BaSrS2O8 (P-3m1)
functional: SevenNet-0 (machine-learned potential)
ΔE_f: -2.2 eV atom⁻¹

Rb3CsAg2Bi2 (Pm)
functional: LDA
computed smallest direct gap: 0.893 eV

SiGeS4 (I-4)
functional: SevenNet-l3i5 (machine-learned potential)
atomic volume: 24 Å^3/atom

C14H8N2 (P2_1)
functional: PBEsol+D3(BJ)
remark: doubtful: this method may have relaxed the cell to another structure than the given one
computed E_gap: 2.6 eV

Ti3VRu2Si4 (Amm2), +3% [010] uniaxial strain
functional: MACE-MPA-0 (machine-learned potential)
remark: doubtful: it relaxed to a cell whose proportions differ from the given one's by over 8%
energy difference ΔE with respect to the unstrained lattice: 8.988 meV per atom
σ (uniaxial, tension positive): 6.611 GPa

CdSn4Se5 (I4/m), pressure: 4.5 GPa
functional: GGA-PBEsol
atomic volume: 24 Å^3/atom

Mg2Zn2Se3Te (P3m1)
functional: BEEF-vdW
ΔE_f: -0.9 eV atom⁻¹

zinc metagermanate ilmenite, +1.5% shear, axes [0001] and [1-100]
functional: AK13
computed E_gap: 3.5 eV

C6Al2Cl10N2S4 (P-1), pressure: 1.5 GPa
functional: DD-RSH-CAM
computed E_gap: 2.3 eV

CoPt7Si2 (I4/mmm)
functional: SCAN
remark: doubtful: the cell isn't fully relaxed
magnetization M: 0.3 μB/atom

Cu3VS4 (I-42m)
functional: r²SCAN
atomic volume: 18 Å^3/atom
measured: Cu3VS4 (P-43m): volume = 19.59 Å³/atom (diffraction)

Zr2PdSi2 (Immm), +1% uniaxial strain along [010]
functional: PBEsol+DMFT
largest paramagnetic-state d-shell local moment at long times: 0.013 Bohr magnetons
max. instantaneous d moment: 0.795 Bohr magnetons
quasiparticle mass enhancement factor m*/m_b: 1.006